First-principles data

compound  space group  case  functional  remark  result  experiment
Zr$_2$TiS$_3$Se$_3$  -  $\mathrm{Sn_{Zr}}$ defect (next to 3 S and 3 Se) in a sheet, 1 of 6 replaced  HISS  -  calculated largest E$_g$ near the Fermi energy 1.128 eV; calculated gap between the highest occupied and lowest unoccupied levels 1.128 eV  -
KZnAs  No. 187  -  r²SCAN  -  calculated largest E$_g$ near the Fermi energy 0.723 eV; calculated gap between the highest occupied and lowest unoccupied levels 0.723 eV  -
K$_2$CdSnS$_4$  No. 5  -  r2SCAN0  -  calculated largest E$_g$ near the Fermi energy 3.978 eV; calculated gap between the highest occupied and lowest unoccupied levels 3.978 eV  K2CdSnS4 (monoclinic): band gap 2.2 eV
BiTaO4  P-1  C substituting for O (site 2 of 8), 6.25% C  PBEsol  doubtful  calculated largest E$_g$ near the Fermi energy 1.282 eV  undoped BiTaO4 (P-1): band gap 2.77 eV (powder, UV-visible diffuse reflectance)
Ba2CuO2F  R-3m  -  HSE06  -  calculated largest E$_g$ near the Fermi energy 3.978 eV; calculated gap between the highest occupied and lowest unoccupied levels 3.978 eV  -
Mg$_2$InAl$_3$O$_8$  No. 12  neutral $\mathrm{V_{Mg}}$ defect, supercell size: 28 atoms  HSE06  -  calculated largest E$_g$ near the Fermi energy 2.787 eV; calculated gap between the highest occupied and lowest unoccupied levels 1.501 eV; total spin magnetic moment of the cell 2 μ_B; maximum spin magnetic moment on a single atom 0.486 μ_B  -
Rb$_2$SnTe$_5$  No. 69  $\mathrm{As_{Te}}$ defect (6-fold site), 1 of 20 replaced  PBEsol  doubtful  calculated largest E$_g$ near the Fermi energy 0.247 eV  -
Ga3PAs2  C222  Sn substituting for Ga (next to 2 As and 2 P), 4.17% Sn  PBEsol  -  calculated largest E$_g$ near the Fermi energy 0.655 eV; calculated gap between the highest occupied and lowest unoccupied levels 0.000 eV  -
Rb2CdSn  Cmcm  neutral Sn vacancy, 32-atom cell  PBEsol  doubtful: the moment doesn't fit the electron count, so bands are partly filled on this k-mesh  calculated largest E$_g$ near the Fermi energy 0.200 eV; calculated gap between the highest occupied and lowest unoccupied levels 0.000 eV  -
Ba$_3$W$_2$O$_9$  No. 166  -  vdW-DF2  -  calculated largest E$_g$ near the Fermi energy 2.852 eV; calculated gap between the highest occupied and lowest unoccupied levels 2.852 eV  -
MgAcReO$_6$  No. 149  -  HSE06  -  calculated largest E$_g$ near the Fermi energy 3.163 eV; calculated gap between the highest occupied and lowest unoccupied levels 3.163 eV  -
Rb$_4$Cl$_3$Br  No. 139  $\mathrm{Ba_{Rb}}$ defect (next to 2 Br and 4 Cl), 1 of 16 replaced  r²SCAN  -  calculated largest E$_g$ near the Fermi energy 5.044 eV; calculated gap between the highest occupied and lowest unoccupied levels 0.000 eV  -
La$_3$InO$_6$  No. 36  $\mathrm{P_{O}}$ defect (site 4 of 4), 1 of 24 replaced  HSE06  -  calculated largest E$_g$ near the Fermi energy 1.709 eV; calculated gap between the highest occupied and lowest unoccupied levels 1.709 eV; total spin magnetic moment of the cell 1 μ_B; maximum spin magnetic moment on a single atom 0.506 μ_B  -
Pb7S5SeTe  Imm2  -  optB88-vdW  -  calculated largest E$_g$ near the Fermi energy 0.261 eV; calculated gap between the highest occupied and lowest unoccupied levels 0.261 eV  -
SnSi$_3$Ge$_4$  No. 42  neutral $\mathrm{Sn_{Ge}}$ defect (site 4 of 4), supercell size: 32 atoms  HSE06  -  calculated largest E$_g$ near the Fermi energy 0.965 eV; calculated gap between the highest occupied and lowest unoccupied levels 0.965 eV  -
Ga$_2$Al$_3$BAs$_6$  No. 8  -  r2SCAN+D4  -  calculated largest E$_g$ near the Fermi energy 0.842 eV; calculated gap between the highest occupied and lowest unoccupied levels 0.842 eV  -